Compound & Space group & System & Functional & Remark & Result & observed \\
\hline
Sc2In3Ga3N8 & P3m1 & neutral Sc-on-In antisite (site 3 of 3), 48-atom cell & RS-DDH & - & computed largest eigenvalue gap in the neighborhood of the Fermi level 1.903 eV; computed energy of the lowest unoccupied state relative to the highest occupied state 1.903 eV & - \\
cubic HfV2O7 & Pa-3, #205 & arsenic on the oxygen site (As_O) (next to 2 V), on 1 of 28 sublattice sites & DD-r2SCANH & - & computed largest eigenvalue gap in the neighborhood of the Fermi level 1.702 eV; computed energy of the lowest unoccupied state relative to the highest occupied state 0.000 eV; total spin magnetic moment of the cell 1 μB; largest atomic spin magnetic moment 0.490 μB & - \\
Mg2SiO4 & P-3m1, #164 & tellurium on the silicon site (Te_Si), on 1 of 6 sublattice sites & PBEsol+U & - & computed largest eigenvalue gap in the neighborhood of the Fermi level 3.168 eV; computed energy of the lowest unoccupied state relative to the highest occupied state 3.168 eV & undoped Mg2SiO4 (forsterite, olivine, Pnma): band gap = 8.8 eV (approximate) \\
KCuTe & P6_3/mmc, #194 & neutral native tellurium interstitial (Te_i), periodic cell with 24 atoms & DFT-HSE06 & doubtful & computed largest eigenvalue gap in the neighborhood of the Fermi level 0.899 eV & - \\
Al4CO4 & Cmc2_1, #36 & arsenic on the carbon site (As_C), on 1 of 6 sublattice sites & DFT-HSE06 & - & computed largest eigenvalue gap in the neighborhood of the Fermi level 4.708 eV; computed energy of the lowest unoccupied state relative to the highest occupied state 0.000 eV & - \\
Sn2GeSi3N8 & C2/m & Pb substituting for Ge, 1 in 4 & revPBE0 & - & computed largest eigenvalue gap in the neighborhood of the Fermi level 2.873 eV; computed energy of the lowest unoccupied state relative to the highest occupied state 2.873 eV & - \\
Ruddlesden-Popper Ba2SnO4 & - & vanadium on the tin site, on 1 of 5 sublattice sites & DFT-HSE06 & - & computed largest eigenvalue gap in the neighborhood of the Fermi level 3.306 eV; computed energy of the lowest unoccupied state relative to the highest occupied state 3.306 eV; total spin magnetic moment of the cell 1 μB; largest atomic spin magnetic moment 0.852 μB & - \\
Hg2ZnTe3 & I-4m2 & Bi substituting for Te (next to 4 Hg), 1 in 15 & DFT-HSE06 & - & computed largest eigenvalue gap in the neighborhood of the Fermi level 0.281 eV; computed energy of the lowest unoccupied state relative to the highest occupied state 0.000 eV & - \\
ordered Cd0.375Zn0.625S0.25Te0.75 & Cm, #8 & neutral interstitial oxygen atom (O_i), periodic cell with 32 atoms & DFT-HSE06 & - & computed largest eigenvalue gap in the neighborhood of the Fermi level 1.531 eV; computed energy of the lowest unoccupied state relative to the highest occupied state 1.531 eV & - \\
kesterite Cu2ZnSnS4 & - & iron on the zinc site (Fe_Zn), on 1 of 4 sublattice sites & HISS & - & computed largest eigenvalue gap in the neighborhood of the Fermi level 2.075 eV; computed energy of the lowest unoccupied state relative to the highest occupied state 2.075 eV; total spin magnetic moment of the cell 4 μB; largest atomic spin magnetic moment 3.579 μB & - \\
In2GaAl3Sb6 & P3m1, #156 & neutral native gallium interstitial (Ga_i), periodic cell with 36 atoms & DFT-r2SCAN & - & computed largest eigenvalue gap in the neighborhood of the Fermi level 0.379 eV; computed energy of the lowest unoccupied state relative to the highest occupied state 0.000 eV & - \\
HgZn5Se3Te3 & Cm, #8 & - & LMBJ & - & computed largest eigenvalue gap in the neighborhood of the Fermi level 1.573 eV; computed energy of the lowest unoccupied state relative to the highest occupied state 1.573 eV & - \\
wolframite InTaO4 & - & mercury on the indium site (Hg_In), on 1 of 8 sublattice sites & DFT-HSE06 & - & computed largest eigenvalue gap in the neighborhood of the Fermi level 3.657 eV; computed energy of the lowest unoccupied state relative to the highest occupied state 1.030 eV; total spin magnetic moment of the cell 1 μB; largest atomic spin magnetic moment 0.263 μB & - \\
2H-ZnSe & - & tin on the zinc site (Sn_Zn), on 1 of 18 sublattice sites & DFT-HSE06 & - & computed largest eigenvalue gap in the neighborhood of the Fermi level 1.234 eV; computed energy of the lowest unoccupied state relative to the highest occupied state 1.234 eV & undoped ZnSe (wurtzite, P63mc): band gap = 2.8 eV (0 K, direct) \\
2H-WSe2 & - & - & r2SCAN+rVV10 & - & computed largest eigenvalue gap in the neighborhood of the Fermi level 1.118 eV; computed energy of the lowest unoccupied state relative to the highest occupied state 1.118 eV & band gap = 1.2 eV (2H) \\
baddeleyite-type TiO2 & - & copper on the titanium site (Cu_Ti), on 1 of 8 sublattice sites & r2SCAN+D3(BJ) & - & computed largest eigenvalue gap in the neighborhood of the Fermi level 1.855 eV; computed energy of the lowest unoccupied state relative to the highest occupied state 0.343 eV & undoped TiO2 (phase not stated): band gap = 3.0 eV (298 K) \\